{"compound": "shcherbinaite (V2O5)", "system": "Sb_V, sublattice concentration 1/8", "method": "r2SCAN", "calculated largest eigenvalue gap in the neighborhood of the Fermi level [eV]": 1.563, "calculated HOMO-LUMO gap [eV]": 1.563, "experimental value": "undoped V2O5 (orthorhombic layered (Pmmn)): optical gap 2.38 eV (optical reflectance)"}
{"compound": "B2 VRu", "space_group": "#221", "method": "r2SCAN", "density of states N(E) averaged over approximately EF ± 0.4 eV [states/eV per atom]": 1.572}
{"compound": "tetragonal Co1 Ni2 W1", "space_group": "#119", "system": "Ni_W^0, 32-atom host supercell, chemical potentials taken from the elemental phases", "method": "SevenNet-0 (machine-learned potential)", "defect formation enthalpy ΔHf [eV]": 0.7}
{"compound": "orthorhombic Cr1 F8 Mn2 Sr1", "space_group": "#65", "method": "r2SCAN", "remark": "not the ground state", "magnetization M [μ_B/atom]": 1.2}
{"compound": "monoclinic I2 S2 Zr1", "space_group": "#12", "method": "rVV10", "lowest zone-center optical phonon frequency (negative if imaginary) [cm^-1]": 50.81}
{"compound": "ordered W0.5Mo0.5Te1.5Se0.5", "system": "ultrathin sheet", "method": "TPSS", "remark": "doubtful", "ionization potential (IP) [eV]": 4.7}
{"compound": "PuB12", "space_group": "Fm-3m", "system": "(001) surface, 11.1 Å film", "method": "LDA", "density of states N(E) averaged over approximately EF ± 0.2 eV [states/eV per atom]": 0.355, "spin polarization P close to the Fermi level [%]": 31.82, "largest on-site spin moment [Bohr magnetons]": 4.547}
{"compound": "NbPd8", "space_group": "I4/mmm", "system": "(100) surface, 8.2 Å film", "method": "r2SCAN", "E_vac − EF [eV]": 4.7}